First-principles data

Formula  Symmetry  Case  Method  Result  experimental value
cubic TaWTiRu  F-43m, No. 216  -  PBEsol  bulk modulus B 248 GPa  -
SrCa3O4  Pm-3m  -  TPSS  theoretical Eg 3.49 eV  -
Si2N2O  Cmc21  at 6 GPa  PBEsol  cell volume per atom 11.4 Å3/atom  Si2N2O (Cmc21) at ambient pressure: volume = 11.70 Å³/atom (diffraction)
AlBN2  P-4m2  -  PBEsol  Debye temperature (elastic) 1206 K  -
tetragonal ScCu₂  I4/mmm, No. 139  -  LDA  cell volume per atom 13.9 Å3/atom  -
α-GeTe  -  -  rSCAN  cell volume per atom 28.2 Å3/atom  GeTe (Fm-3m): volume = 27.16 Å³/atom (diffraction)
zinc blende SiGe  F-43m, No. 216  -  PBEsol  cell volume per atom 21.5 Å3/atom  -
trigonal MgZnO₂  P3m1, No. 156  +4.5% strain applied along the [0001] axis  GW (G₀W₀@PBE)  theoretical Eg 3.40 eV  Mg0.5Zn0.5O (alloy): band gap = 4.5 eV (film)